Simulation summary

Formula & Symmetry & Case & Method & Remark & Result & expt. \\
\hline
costibite cobalt sulfoantimonide & - & lattice constants ordered as a < b < c & DFT (r2SCAN) & - & a-axis length 3.623 angstrom; b-axis length 4.845 angstrom; c-axis lattice parameter 5.817 angstrom & a = 3.608, b = 4.873, c = 5.852 Å (diffraction, on the paper's own axes) \\
zinc blende Al0.75Sc0.25N with Zr on 18.8% of the cation sites and compensating vacancies on 6.25% of the cation sites & - & stress-free, one quasi-random Al24Sc12Zr9N48 cell & DFT (PBEsol) & not checked against measurements & a-axis lattice parameter 4.608 angstrom & - \\
Hf5NiSb3 & P63/mcm & - & DFT (r2SCAN) & - & a-axis length 8.531 angstrom; c-axis lattice parameter 5.702 angstrom & a = 8.469, c = 5.715 Å (Hf5Sn3Cu type) \\
m-hafnium(IV) oxide & - & - & HSE06 (as a correction to r2SCAN forces) & - & a-axis length 5.091 angstrom; b-axis length 5.147 angstrom; c-axis lattice parameter 5.263 angstrom; interaxial angle β 99.523 ° & a = 5.117, b = 5.175, c = 5.291 Å (on the paper's own axes) \\
LaIrSi3 & I4mm & - & DFT (r2SCAN) & - & a-axis length 4.287 angstrom; c-axis lattice parameter 9.874 angstrom & a = 4.282, c = 9.838 Å (diffraction) \\
Ce-doped ZrO$_{2}$ in the polar Pca2₁ phase, 12.5% of cation sites, with the dopants aggregated on neighbouring sites & - & Zr$_{28}$Ce$_{4}$O$_{64}$ supercell, cell shape and volume relaxed to zero stress & hybrid DFT (HSE06) & not checked against measurements & a-axis lattice parameter 5.303 angstrom; b-axis length 5.107 angstrom; c-axis lattice parameter 5.137 angstrom & - \\
polar orthorhombic (Pca21) Hf$_{0.5}$Zr$_{0.5}$O$_{2}$ with Er on 6.25% of the cation sites and compensating vacancies on 1.56% of the O sites & - & (111) film, equibiaxial strain -2%, one SQS realization, cell contents Hf$_{15}$Zr$_{15}$Er$_{2}$O$_{63}$ & DFT (r2SCAN) & not checked against measurements & a-axis lattice parameter 5.224 angstrom; b-axis length 5.034 angstrom; c-axis lattice parameter 5.084 angstrom & - \\
wurtzite AlN co-doped with Be (4.17% of cation sites) and Hf (4.17% of cation sites) & - & unstressed, disorder represented by a single Al$_{44}$Be$_{2}$Hf$_{2}$N$_{48}$ quasirandom cell & DFT (LDA) & not checked against measurements & a-axis lattice parameter 3.100 angstrom; c-axis lattice parameter 4.935 angstrom & - \\